DFT-PBE gives MgCd3S4 (Amm2) a lattice parameter a of 4.157 Å, a unit cell dimension b of 8.305 Å, a unit-cell edge length c of 11.73 Å, a volumetric mass density of 4.018 g/cm^3 and a mean nearest-neighbour distance of 2.517 Å.

BLYP gives cubic RbPbBr₃ (Pm-3m) (lattice parameters set to CsPbBr₃ values) an average electron effective mass of 0.22 m0.

DFT-r2SCAN predicts that CsSnClIBr (P4/mmm) (+2.4% uniaxial strain along [100], other dimensions held) has an average electron effective mass of 0.12 m0.

r²SCAN+D3(BJ) gives Bi₆Se₂Te₇ (C2/m) an average electron effective mass of 0.14 m0.

SevenNet-l3i5 (machine-learned potential) gives the zirconium platinum silicide ZrPtSi (Pnma) an E_form of -1.2 eV atom⁻¹.

HSE06@PBE predicts that InSe (R3m) (at 1.5 GPa) has a theoretical minimum vertical band gap of 0.972 eV. In experiments on InSe (rhombohedral, R3m) at ambient pressure, the smallest direct gap is 1.35 eV.

rev-vdW-DF2 gives AsAl₃B₂N₆ (P3m1) (under an applied pressure of 3 GPa) a V/N of 9 Å³/atom.

DFT-PBEsol predicts that Cs₃BrI₂ (I4/mmm) (under biaxial strain of -1.5% in the (001) plane) has an out-of-plane strain ε_⊥ for the (001) orientation of 0.319 %.

WC predicts that the iridium platinum silicide IrPtSi₂ (Pmn2₁) has a theoretical energy gap of 0.0 eV.

DFT-PBEsol predicts that intermetallic Cd₃In (Pm-3m) has a V/N of 22 Å³/atom.

DFT-PBEsol gives the hafnium titanium oxide HfTi₃O₈ (Cmmm) (remark: doubtful) an average electron effective mass of 0.99 m0.

DFT-PBEsol predicts that Sn₂GePb (I2₁2₁2₁) has a V/N of 33 Å³/atom.

DFT-PBEsol predicts that Al₃P₂As (Imm2) (uniaxially strained by +2% along [001]) has a first-shell As bond distance (max.) of 2.460 Å and an average lateral strain of -0.659 %.

DFT-PBE predicts that the barium lead tin oxide Ba₂PbSnO₆ (P4/mmm) (under biaxial strain of +3% in the (001) plane) has an out-of-plane strain ε_⊥ for the (001) orientation of -1.423 %.

DFT-PBEsol gives rock salt NaCl a V/N of 22 Å³/atom. In the lab, NaCl (Fm-3m) shows a volume of 21.99 Å³/atom (293 K, diffraction).

DFT (LDA) predicts that the tungsten vanadium selenide WVSe₄ (Cmmm) has a theoretical energy gap of 0.0 eV.

DFT-PBEsol gives intermetallic Ru₂IrNi (P2/m) a V/N of 13 Å³/atom.

PET-OMat-S+D3(BJ) (machine-learned potential) gives In2TeSe (R3m) a c44 of 9.01 GPa and a ν (Hill average) of 0.290.

PET-OMat-S (machine-learned potential) predicts that CdGeNAs (P3m1) has a c44 of 18.37 GPa, a ν (Hill average) of 0.303, a polycrystalline longitudinal sound velocity of 4.329 km s⁻¹, a polycrystalline transverse sound velocity of 2.301 km s⁻¹ and a θ_D from the mean sound velocity of 281.2 K.

rev-vdW-DF2 gives Chevrel phase Mo₆CaS₈ (uniaxially strained by -1.6% along [0001]) (remark: doubtful) a density of states within about 0.4 eV of the Fermi energy of 0.456 states/eV per atom.

MACE-MPA-0 (machine-learned potential) gives Ti2RuAl (P4/mmm) a bulk modulus B of 172 GPa.

r²SCAN+D3(BJ) gives SnGe3 (P3m1) a theoretical energy gap of 0.0 eV.

rigid-ion Morse (force field) gives orthorhombic tridymite (SiO₂) (C222₁) a V/N of 15 Å³/atom. Experimentally, it has a volume of 15.08 Å³/atom (diffraction).

PBE0@PBE predicts that cubic PbHfO₃ (under an applied pressure of 3 GPa) has a theoretical energy gap of 4.2 eV. Experiment gives PbHfO3 (perovskite, Pbam) at ambient pressure a band gap of 3.4 eV (optical measurement).

TPSS gives the titanium molybdenum nitride TiMoN₂ (P-6m2) (remark: doubtful: it includes the strain energy of another functional's geometry) an E_form of -1.0 eV atom⁻¹.

PBE+D3(BJ) gives W₂S₃Se (P3m1) a theoretical energy gap of 0.7 eV.

MACE-MPA-0 (machine-learned potential) predicts that Cu2GaScO4 (P-3m1) (on the lattice of Cu2GaAlO4) has a Voigt–Reuss–Hill shear modulus of 44.49 GPa, a Young's modulus E in the Hill approximation of 125.1 GPa, a c11 of 286.1 GPa, a c12 of 142.2 GPa, a c13 of 174.3 GPa and a c33 of 552.7 GPa.

DFT-PBE gives the gadolinium oxide Gd₂O₃ (C2/m) a V/N of 14 Å³/atom. When Gd2O3 (Ia-3) is measured, the volume is 15.80 Å³/atom (293 K, diffraction).

AM05 gives the titanium tantalum nitride Ti₂TaN₃ (Immm) an E_form of -1.8 eV atom⁻¹.

GFN1-xTB (tight binding) predicts that the tungsten molybdenum sulfide W₃MoS₈ (Imm2) (under biaxial strain of +1.6% in the (010) plane) has an average electron effective mass of 0.72 m0.

SevenNet-0 (machine-learned potential) predicts that Cd2SSe (P3m1) has a V/N of 28 Å³/atom.

GFN1-xTB (tight binding) gives Ge₅Si₃ (P3m1) (uniaxially strained by +2.4% along [1-100]) a lowest q = 0 optical phonon frequency ν_opt (minus sign if imaginary) of 44.84 cm-1.